MgO₃Zn₂ [#156] (biaxially strained by +1.5% in the (0001) plane) was studied in DFT (PBEsol), where its total energy per atom referenced to zero strain equals 3.214 meV/atom and its average in-plane stress (tensile positive) equals 2.940 GPa.
Al₃InSb₄ [#25] (biaxially strained by -0.75% in the (100) plane) was studied in MACE-MPA-0 (machine-learned potential), where its total energy per atom referenced to zero strain equals 1.020 meV/atom and its average in-plane stress (tensile positive) equals -0.700 GPa.
CHfNV [#160] was studied in MACE-MPA-0 (machine-learned potential), where its lowest optical phonon frequency at Γ (imaginary shown as negative) equals 105.5 cm⁻¹.
Within LAK, BaPbSn2O6 [P4/mmm] is found to have a me* of 0.26 mₑ.
Within DFT (PBEsol), C₂La₃Tl₂V₃ [#115] is found to have a density of states N(E) averaged over approximately EF ± 0.2 eV of 0.825 states/eV per atom, a spin polarization near EF of 29.40 % and a max. atomic spin moment ms of 1.635 μB.
Within r²SCAN+rVV10, BiGaMn₆ [#187] is found to have a magnetization M of 2.27 μB per atom.
Within MACE-MPA-0 (machine-learned potential), W2GeSi3 [Amm2] (-2.25% biaxial strain in the (001) plane, other dimensions held) is found to have a total energy per atom referenced to zero strain of 31.17 meV/atom and an average in-plane stress (tensile positive) of -16.81 GPa.
Within SevenNet-0 (machine-learned potential), Ag₂Cu₇NiPt₂ [#47] (remark: without LO-TO splitting) is found to have a top zone-centre optical mode of 237 cm⁻¹.
AuCl₆MnRb₂ [#164] was studied in DFT (PBE), where its heat of formation equals -1.20 eV/atom.
Within rev-vdW-DF2, a two-dimensional crystal of GeSb₂Se₄ (remark: doubtful) is found to have an ionization potential of 5.81 eV.
Within LAK, Hf₂O₈SiTi [#119] (+3.6% [110]/[001] shear strain) is found to have a calculated VBM–CBM gap of 4.17 eV.
Within DFT-LDA, Cr₂Hf₂N₅Nb [#160] (biaxially strained by -3% in the (0001) plane) is found to have an atomic volume of 9.5 Å3/atom.
Within DFT-LDA, PtNi3GeSi3 [Pm] (-3% uniaxial strain along [100]) is found to have a density of states N(E) averaged over approximately EF ± 0.2 eV of 0.319 states/eV per atom and a longitudinal stress in uniaxial tension (+) or compression (−) of -5.636 GPa.
SSeZr [#156] was studied in rev-vdW-DF2, where its calculated VBM–CBM gap equals 0.48 eV. As measured, SSeZr (alloy, P-3m1) has a band gap of 1.32 eV (optical absorption).
K₅NaSe₃ [#189] was studied in GLLB-SC, where its calculated VBM–CBM gap equals 4.21 eV.
A two-dimensional crystal of GaTe was studied in r2SCAN meta-GGA, where its average nearest-neighbor distance ⟨dNN⟩ equals 2.555 Å, its geometric thickness (center to center of the outermost atoms) equals 4.954 Å, its lattice parameter a equals 4.085 Å and its average distance from the Te site to its 3 nearest neighbors equals 2.673 Å.
Within rev-vdW-DF2, BrIn [#63] is found to have a lowest optical phonon frequency at Γ (imaginary shown as negative) of 23.13 cm⁻¹.
Within SevenNet-l3i5 (machine-learned potential), GeTa [#216] is found to have an atomic volume of 24.9 Å3/atom.
C₅W₆ [#12] was studied in PET-OMAD-S (machine-learned potential) (remark: without LO-TO splitting), where its top zone-centre optical mode equals 760 cm⁻¹.
Within r2SCAN meta-GGA, Al₂Mg [#164] is found to have a lowest optical phonon frequency at Γ (imaginary shown as negative) of 135.0 cm⁻¹.
Within DFT (PBE), MgO [P42/mnm] (+2% uniaxial strain along [001]) is found to have a hole conductivity effective mass (directional harmonic mean) of 2.025 mₑ, a total energy per atom referenced to zero strain of 1.902 meV/atom and a longitudinal stress in uniaxial tension (+) or compression (−) of 2.400 GPa.
B2 MnPt was studied in PET-OMat-S (machine-learned potential) (remark: not the ground state; without LO-TO splitting), where its top zone-centre optical mode equals 194 cm⁻¹.
Within DFT (PBE), HgMg₂SeTe₂ [#119] is found to have an atomic volume of 32.5 Å3/atom.
Within HSE06@PBE, CdS₂Zn [#46] (biaxially strained by -4.5% in the (100) plane) is found to have a calculated VBM–CBM gap of 2.39 eV.